Simulation summary

fcc Ir in Fm3̄m, +3% biaxial strain parallel to (001); PET-OMat-S (machine-learned potential); average volume per atom 15.0 Å³ per atom; vs experiment: unstrained Ir (Fm-3m): volume = 14.15 Å³/atom (diffraction)
Li₂ZrN₂ in P3̄m1, +1.6% biaxial strain parallel to (0001); LDA; average volume per atom 10.0 Å³ per atom
CaCd in R3̄m; LDA; average volume per atom 25.3 Å³ per atom
PdPtGe in I4̄m2; GGA-PBE; average volume per atom 17.1 Å³ per atom